According to WC, ScGa2AlN4 (space group Amm2) (+1.5% uniaxial strain along [100]) has a cell volume per atom of 12 Å³ per atom.
At the r2SCAN meta-GGA level, MgInAlSeS3 (space group P1, #1) shows a mean electronic dielectric constant ε∞ of 4.678 and a long-wavelength refractive index n∞ averaged over polarisation directions of 2.163.
At the DFT-LDA level, B1 titanium monocarbide (+1.5% strain along [110], no Poisson relaxation) shows a density of states within about 0.2 eV of the Fermi energy of 0.150 states/eV per atom, a mean Fermi speed of 5.463 10⁵ m/s, a strain-induced change in total energy of 3.513 meV/atom and a uniaxial stress σ (positive in tension) of 7.686 GPa.
According to GGA-PBEsol, In5Ga2P3As4 (space group R3m, #160) has a cell volume per atom of 25 Å³ per atom.
At the GGA-PBEsol level, HgAlTlSnBr4 (space group Cm, #8) shows a cell volume per atom of 30 Å³ per atom.
At the GGA-PBEsol level, Al4GaN5 (space group R-3m, #166) shows a heat of formation of -1.1 eV/atom.
At the PET-OMat-S (machine-learned potential) level, MoRuIrSi3 (space group Pmm2) shows a cell volume per atom of 16 Å³ per atom.
At the r2SCAN+rVV10 level, InGaS3 (space group Cmc21, #36) shows a cell volume per atom of 22 Å³ per atom.
According to HSE06 hybrid DFT, Y2VIr3 (space group R-3m) has a calculated bandgap energy of 0.0 eV.
According to r2SCAN meta-GGA, SnCSi6 (space group P-42m, #111) has a density of 3.327 g/cm³, a mean nearest-neighbor separation of 2.167 angstrom, a lattice constant a of 5.341 angstrom, a unit-cell edge length c of 5.235 angstrom and an average distance from the C site to its 4 nearest neighbors of 2.025 angstrom.
At the GGA-PBEsol level, CdPbF6 (space group R-3, #148) (remark: doubtful: two programs disagree under PBEsol) shows a cell volume per atom of 16 Å³ per atom.
According to HSE06 hybrid DFT, Mg3ZnCd (space group Imm2, #44) has a lowest zone-center optical phonon frequency (negative if imaginary) of 46.71 cm⁻¹.
At the r2SCAN meta-GGA level, Mg2CdZn2Se5 (space group R3m, #160) (under biaxial strain of +1.5% in the (0001) plane) shows a lowest zone-center optical phonon frequency (negative if imaginary) of 32.46 cm⁻¹, a mean electronic dielectric constant ε∞ of 5.516 and a long-wavelength refractive index n∞ averaged over polarisation directions of 2.349.
According to SOGGA, niobium metal (Nb) (space group Cccm, #66) has a calculated bandgap energy of 0.0 eV. When Nb (Im-3m) is measured, the band gap is 0 eV (a metal, no gap).
At the EAM (force field) level, TaMo4 (space group I4/m) (+3.6% biaxial strain in the (001) plane) shows a strain-induced change in total energy of 52.24 meV/atom and a half-trace of the in-plane stress tensor (compression negative) of 13.78 GPa.
At the HLE16 level, NaAlAsH (space group P63mc, #186) (pressurized to 3 GPa) shows a mean electronic dielectric constant ε∞ of 5.320, a long-wavelength refractive index n∞ averaged over polarisation directions of 2.307 and a birefringence Δn (ne − no) of -0.497.
According to r2SCAN meta-GGA, CaAg2In (space group Fm-3m, #225) (lattice fixed to that of YAg2In) has a density of states within about 0.2 eV of the Fermi energy of 0.408 states/eV per atom, a direction-averaged Drude plasma frequency of 6.379 eV and a ⟨ρλ⟩ (orientational average) of 11.46 10⁻¹⁶ Ω m².
According to GGA-PBEsol, ZrPdAg (space group P4/nmm, #129) has a ρλ figure of merit for basal-plane transport of 12.44 10⁻¹⁶ Ω m², a ρ0λ along c of 19.67 10⁻¹⁶ Ω m² and a Poisson's ratio (Voigt–Reuss–Hill average) of 0.350.
According to PET-OMAD-S (machine-learned potential), CsLiS (space group R-3m, #166) has a heat of formation of -1.1 eV/atom.
At the GGA-PBEsol level, ZnAlAsSe (space group R3m, #160) shows a heat of formation of -0.6 eV/atom.
At the GGA-PBEsol level, YScInN3 (space group P3m1) (-1.5% biaxial strain in the (10-10) plane) shows a strain-induced change in total energy of 7.188 meV/atom and a half-trace of the in-plane stress tensor (compression negative) of -6.054 GPa.
At the GGA-PBEsol level, RhPtNi2Cu4 (space group Fmm2) shows an enthalpy of mixing ΔH_mix from the Pmm2 end members PtNiCu2 and RhNiCu2 of 0.884 meV/atom, a Poisson's ratio (Voigt–Reuss–Hill average) of 0.339, a longitudinal wave speed cL in a polycrystal of 5.115 km s⁻¹, a polycrystalline shear wave velocity of 2.526 km s⁻¹ and a ΘD (elastic) of 369.3 K.
At the GGA-PBEsol level, Rb4Se3S (space group P3m1, #156) shows a heat of formation of -0.9 eV/atom.
According to r2SCAN+rVV10, ZrRu6Si4 (space group P-6m2, #187) has a density of states within about 0.4 eV of the Fermi energy of 0.783 states/eV per atom.
According to DD-r2SCANH, Ga5As3Se3 (space group Pmm2, #25) has a calculated minimum vertical band gap of 1.549 eV. In the lab, Ga2.5As1.5Se1.5 (alloy, sphalerite, F-43m) shows a band gap of 1.6 eV (conductivity and Hall vs temperature).
At the GGA-PBEsol level, KSc2NbO6 (space group R3, #146) shows a calculated minimum vertical band gap of 3.521 eV.
According to RPA@r2SCAN, Mo2RhPt (space group Pmmm, #47) has a heat of formation of -0.3 eV/atom.
According to GGA-PBEsol, Ruddlesden–Popper Sr3Ti2O7 (space group I4/mmm) (+1.6% biaxial strain in the (001) plane, other dimensions held) has a lowest zone-center optical phonon frequency (negative if imaginary) of -88.55 cm⁻¹, a mean electronic dielectric constant ε∞ of 5.418, a long-wavelength refractive index n∞ averaged over polarisation directions of 2.328 and a birefringence Δn (ne − no) of -0.047. Experiment gives unstrained Sr3Ti2O7 (I4/mmm) an electronic permittivity of 4.7 (powder, infrared reflectivity fit).
According to HISS+SOC, CsK2LiCl4 (space group Cmmm, #65) (remark: doubtful) has a hole effective mass (harmonic mean over directions) of 1.739 m₀.
At the r2SCAN meta-GGA level, orthorhombic barium silicide (space group Pnma, #62) (under biaxial strain of +1.6% in the (010) plane) (remark: doubtful) shows a static relative permittivity of 17.
According to r2SCAN meta-GGA, ilmenite-type ZnSnO3 (space group R-3) (+3% biaxial strain in the (0001) plane, other dimensions held) (remark: without LO-TO splitting) has a top zone-centre optical mode of 584 cm⁻¹.
At the SevenNet-0 (machine-learned potential) level, InSn (space group P4/mmm, #123) (+1% [100] uniaxial strain) (remark: without LO-TO splitting) shows a top zone-centre optical mode of 48 cm⁻¹.